DFT-LDA gives tetragonal ordered Mg0.5Cd0.5O (#122) a formation enthalpy of -2.04 eV per atom.
SevenNet-l3i5 (machine-learned potential) gives tetragonal Cu2Hf2Pd (#139) a c44 of 39.25 GPa and a νH of 0.408.
HSE06 hybrid DFT gives In2AlGaP2Sb2 (Pm) a formation enthalpy of -0.29 eV per atom.
WC predicts that BaPb2MgO (P4/mmm) has a K0 of 50 GPa.
DFT (PBEsol) predicts that orthorhombic Nb2Pd3 (#71) has a K0 of 217 GPa.
PET-OMAD-S+D3(BJ) (machine-learned potential) gives trigonal ordered W0.75Mo0.25S0.75Se1.25 (#156) (biaxially strained by -1% in the (0001) plane) a V/N of 17.6 Å³ per atom.
DFT (PBEsol) gives triclinic GaInSe3TeZn (#1) (remark: doubtful) a mean high-frequency relative permittivity of 8.669 and a directionally averaged long-wavelength refractive index of 2.944.
RPA@r2SCAN predicts that tetragonal BiGeV (#107) has a formation enthalpy of 0.14 eV per atom.
r2SCAN meta-GGA gives tetragonal Ta3Tl (#123) (1.5 GPa) a D(E) averaged from about 0.2 eV below to about 0.2 eV above EF of 0.493 states/eV per atom and a mean Fermi velocity ⟨vF⟩ of 4.191 10⁵ m/s.
DFT (PBEsol) predicts that tetragonal BaCdIn3 (#119) (-1% [100] uniaxial strain) has a V/N of 28.2 Å³ per atom.
PET-MAD-S 1.6 (machine-learned potential) gives monoclinic Al4AsIn2P3Sb2 (#5) a K0 of 63 GPa.
DFT (PBEsol) gives Y2C electride (R-3m) (+0.8% biaxial strain in the (0001) plane) a V/N of 22.6 Å³ per atom. When unstrained Y2C (R-3m) is measured, the volume is 22.71 Å³/atom (diffraction).
HSE06 hybrid DFT gives tetragonal F2Mn2OSr2Te2 (#139) (-1% [110] uniaxial strain) a calculated band-gap energy of 2.36 eV.
HSE06 hybrid DFT gives Ni2CuIn (I4/mmm) (remark: without LO-TO splitting) an ω_max(Γ) of 241 1/cm.
r2SCAN meta-GGA predicts that MgO (Fm-3m) (+0.75% uniaxial strain along [111]) has a strain energy of 0.519 meV/atom and a uniaxial stress (tension positive) of 2.735 GPa.
DFT-LDA predicts that hexagonal InTi2 (#194) has a D(E) averaged from about 0.2 eV below to about 0.2 eV above EF of 1.308 states/eV per atom.
PET-OMat-S (machine-learned potential) gives monoclinic ordered Rb0.5Na0.5GeH3 (#6) (remark: doubtful: it relaxed to a cell whose proportions differ from the given one's by over 8%) a lowest Γ-point phonon frequency excluding acoustic modes (imaginary reported as negative) of 45.25 1/cm.
r2SCAN meta-GGA gives orthorhombic MoPt4Zr (#47) a formation enthalpy of -0.69 eV per atom.
rVV10 predicts that trigonal S2Se4Sn3 (#156) (-1% [0001] uniaxial strain) (remark: without LO-TO splitting) has an ω_max(Γ) of 288 1/cm.
HSE06 hybrid DFT predicts that trigonal GeO6Ti2 (#162) (in the unit cell of Ti2SnO6) has a calculated band-gap energy of 2.58 eV.
PET-MAD-S 1.6 (machine-learned potential) predicts that trigonal Al2C4Ta3Ti3 (#164) (remark: without LO-TO splitting) has an ω_max(Γ) of 662 1/cm.
rVV10 predicts that monoclinic Br6NO2P (#12) has a calculated band-gap energy of 0.30 eV.
revTPSS predicts that ZrNbN2 (P4/mmm) has a D(E) averaged from about 0.2 eV below to about 0.2 eV above EF of 0.445 states/eV per atom and a mean Fermi velocity ⟨vF⟩ of 8.369 10⁵ m/s.
HSE06 hybrid DFT gives rhombohedral C2InO6Rb (#148) a formation enthalpy of -1.66 eV per atom.